| Crystal | Space group | Case | Method | Result | observed |
|---|---|---|---|---|---|
| monoclinic Ni₃O₁₁P₃ | #14 | - | r²SCAN+U | highest magnetic moment on any atom 1.73 μ_B; saturation magnetization 0.00 T; FM stabilisation energy against the most favourable competing order -5 meV per magnetic atom | - |
| tetragonal Ni₄YZn₈ | #139 | - | DFT-r2SCAN | enthalpy of formation -0.3 eV/atom | - |
| Zr3SiC | Cmcm | - | DFT-r2SCAN | ρ_el-ph (T = 300 K, lowest-resistivity direction) 18.52 μΩ cm | - |
| rhombohedral B₂NiO₆Sn | #148 | - | r²SCAN+U | calculated min. direct gap 4.28 eV | - |
| ZrHSe | P-6m2 | - | r²SCAN+rVV10 | enthalpy of formation -1.0 eV/atom | - |
| tetragonal CuGa₂LiS₄ | #82 | - | DFT-r2SCAN | density 3.67 g cm⁻³; decomposition energy ΔE_d (compound minus competing phases) 4 meV/atom; atomization energy per atom 3.82 eV/atom | - |
| monoclinic K₂S₃Th | #12 | temperature: 600, carriers: electrons, doping: 19 | phonons at Γ and the response to a field (r²SCAN+rVV10) | static dielectric constant used in AMSET 9.9; effective polar optical phonon energy 34 meV | - |
| stannite Cu₂HgSiTe₄ | - | (102)-oriented surface | DFT-r2SCAN | surface energy σ 0.3 J m⁻² | - |
| CuNb2O6 | Pbcn | - | HSE06, on the structure from r²SCAN+U, of the electrons alone, at long wavelengths | birefringence δ 0.023; real part of the refractive index 2.232 | - |
| rhombohedral BiMgO₃ | #146 | - | AMSET (on r²SCAN's bands) | electron mobility in the photodiode 12.5 cm²/(V s); μ_p in the photodiode 5.6 cm²/(V s) | - |
| hexagonal Si₃Ti₅ | #193 | - | DFT-r2SCAN | shear modulus μ 103 GPa; Young's modulus (Y) 250 GPa | shear modulus 96 GPa (single crystal, Hill average of elastic constants measured by resonance), Young's modulus 235 GPa (polycrystal, nanoindentation at 50 mN) |
| rhombohedral BHf₅N₄ | #166 | - | DFT-r2SCAN | density 13.20 g cm⁻³; decomposition energy ΔE_d (compound minus competing phases) 68 meV/atom; atomization energy per atom 7.36 eV/atom; DOS(E_F) 0.27 per eV per atom | - |
| NaP4N7 | C2/c | - | DFT-HSE06 | calculated band-gap energy 5.8 eV | - |
| Ag2TeO3 | P21/c | - | DFT-r2SCAN | shear modulus μ 8 GPa; Young's modulus (Y) 23 GPa | - |
| rhombohedral CoOs₃Tb₂ | #166 | - | DFT-r2SCAN | density 15.12 g cm⁻³; decomposition energy ΔE_d (compound minus competing phases) 11 meV/atom; DOS(E_F) 0.69 per eV per atom | - |
| cubic InS | #225 | - | r²SCAN+rVV10 | Drude plasma frequency for E ∥ a 6.46 eV; Drude plasma frequency for E ∥ b 6.46 eV; Drude plasma frequency for E ∥ c 6.46 eV; highest Drude plasma frequency along any direction 6.46 eV | - |